{"compound": "CdZnSeTe", "space_group": "R3m", "method": "HSE06 hybrid DFT", "calculated band gap [eV]": 0.84}
{"compound": "ScAlN2", "space_group": "P3m1", "system": "+1.2% biaxial strain in the (0001) plane", "method": "GW (G0W0 from PBE)", "calculated band gap [eV]": 4.20}
{"compound": "MgZnO2", "space_group": "P-4m2", "system": "-1.6% biaxial strain in the (100) plane", "method": "HSE06@PBE", "calculated band gap [eV]": 3.76, "observed": "Mg0.5Zn0.5O (alloy): band gap = 4.5 eV (film, metastable solid solution)"}
{"compound": "c-boron nitride", "system": "+3% biaxial strain in the (110) plane, other dimensions held", "method": "GW (G0W0 from PBE)", "calculated band gap [eV]": 5.77, "observed": "unstrained BN (zincblende, F-43m): band gap = 6.4 eV (300 K, indirect)"}
{"compound": "ZnCd3Se4", "space_group": "Cm", "method": "PBE0@PBE", "calculated band gap [eV]": 2.27}
{"compound": "α-cesium chloride", "method": "LAK", "calculated band gap [eV]": 5.88, "observed": "band gap = 8.3 eV (CsCl type, mostly low-temperature values)"}
{"compound": "wurtzite zinc sulfide", "system": "-3% biaxial strain in the (0001) plane, other dimensions held", "method": "HSE06@PBE", "calculated band gap [eV]": 3.67, "observed": "unstrained ZnS (P63mc): band gap = 3.87 eV"}
{"compound": "HfNbC", "space_group": "R3m", "method": "optB88-vdW", "calculated band gap [eV]": 0.00}
{"compound": "L12 Zr3Al", "system": "at 6 GPa", "method": "DFT (PBE)", "calculated band gap [eV]": 0.00, "observed": "Zr3Al (Pm-3m) at ambient pressure: band gap = 0 eV (a metal, no gap)"}
{"compound": "GaAlAs2", "space_group": "P3m1", "system": "at 8 GPa", "method": "HSE06 hybrid DFT", "calculated band gap [eV]": 1.88}
{"compound": "zinc-blende indium phosphide", "space_group": "F-43m", "system": "-0.75% biaxial strain in the (001) plane", "method": "HSE06@PBE", "calculated band gap [eV]": 1.35, "observed": "unstrained InP (zincblende, F-43m): band gap = 1.42 eV"}
{"compound": "GeSi3", "space_group": "Fmm2", "system": "+2% uniaxial strain along [100], other dimensions held", "method": "HSE06 hybrid DFT", "remark": "doubtful: the step to a band edge, which was taken from another method's bands, may not hold here", "calculated band gap [eV]": 0.64}
{"compound": "dihafnium silicide (Hf2Si)", "space_group": "I4/mcm", "method": "DFT (PBE)", "calculated band gap [eV]": 0.00}
{"compound": "zinc oxide (ZnO)", "space_group": "F-43m", "system": "-2% uniaxial strain along [001]", "method": "GW (G0W0 from PBE)", "calculated band gap [eV]": 1.77, "observed": "unstrained ZnO (zinc blende, F-43m): band gap = 3.27 eV"}
{"compound": "zinc-blende aluminum arsenide", "system": "-0.8% biaxial strain in the (110) plane", "method": "r2SCAN meta-GGA", "calculated band gap [eV]": 1.71, "observed": "unstrained AlAs (zinc blende, F-43m): band gap = 2.15 eV (300 K, indirect)"}
{"compound": "Ruddlesden-Popper strontium orthotitanate", "space_group": "I4/mmm", "system": "at 8 GPa", "method": "GW (G0W0 from PBEsol)", "calculated band gap [eV]": 4.02, "observed": "Sr2TiO4 (Ruddlesden-Popper n=1 layered perovskite, tetragonal, I4/mmm) at ambient pressure: band gap = 3.33 eV (powder, UV-Vis diffuse reflectance)"}
{"compound": "β-strontium cyanamide", "method": "GLLB-SC", "calculated band gap [eV]": 6.43}
{"compound": "hexagonal lanthanum oxysulfide", "method": "GW (G0W0 from PBE)", "calculated band gap [eV]": 4.58}
{"compound": "B2NP", "space_group": "P-4m2", "system": "+3% uniaxial strain along [001]", "method": "rSCAN", "calculated band gap [eV]": 0.78}
{"compound": "MgCdS2", "space_group": "P-4m2", "system": "+1% biaxial strain in the (001) plane", "method": "HSE06@PBE", "calculated band gap [eV]": 3.11}
{"compound": "GaBP2", "space_group": "P-4m2", "method": "GW (G0W0 from PBE)", "calculated band gap [eV]": 1.11}
{"compound": "zinc-blende indium antimonide", "space_group": "F-43m", "system": "at 2 GPa", "method": "PBEsol0", "calculated band gap [eV]": 1.02, "observed": "InSb (zincblende, F-43m) at ambient pressure: band gap = 0.18 eV (298 K)"}
{"compound": "alpha-tin", "system": "at 2 GPa", "method": "MS2", "calculated band gap [eV]": 0.00, "observed": "Sn (α (gray tin), Fd-3m) at ambient pressure: band gap = 0.0 eV (zero-gap)"}
{"compound": "sphalerite zinc telluride", "system": "+1% biaxial strain in the (001) plane, other dimensions held", "method": "PBE0", "calculated band gap [eV]": 2.77, "observed": "unstrained ZnTe (cubic, F-43m): band gap = 2.26 eV (300 K)"}
{"compound": "cubic BAs", "space_group": "F-43m", "system": "at 5 GPa", "method": "HSE06 hybrid DFT", "calculated band gap [eV]": 1.82, "observed": "BAs (cubic (zinc blende), F-43m) at ambient pressure: band gap = 1.82 eV (single crystal, 300 K, UV-visible absorption)"}
{"compound": "sodium azide (NaN3)", "space_group": "R-3m", "system": "+2% uniaxial strain along [11-20]", "method": "HSE06@PBE", "remark": "doubtful: the cells may differ in a second way, such as a distortion that only some of them made, so their differences needn't come from the stated change", "calculated band gap [eV]": 5.26}
{"compound": "rock-salt magnesium sulfide", "space_group": "Fm-3m", "system": "at 15 GPa", "method": "HSE06@PBE", "calculated band gap [eV]": 4.22}
{"compound": "half-Heusler titanium nickel tin", "space_group": "F-43m", "method": "PBE0", "calculated band gap [eV]": 1.40}
{"compound": "AlB2-type ScB2", "space_group": "P6/mmm", "system": "-1.6% biaxial strain in the (10-10) plane", "method": "DFT (PBE)", "calculated band gap [eV]": 0.00, "observed": "unstrained ScB2 (P6/mmm): band gap = 0 eV (a metal, no gap)"}
{"compound": "B2 BeNi", "method": "WC", "calculated band gap [eV]": 0.00}
{"compound": "antifluorite potassium selenide", "system": "at 2 GPa", "method": "GW (G0W0 from PBE)", "calculated band gap [eV]": 4.03}
{"compound": "rock-salt strontium selenide", "method": "GW (G0W0 from PBE)", "calculated band gap [eV]": 3.47, "observed": "optical gap = 3.73 eV (NaCl type, 300 K, absorption edge)"}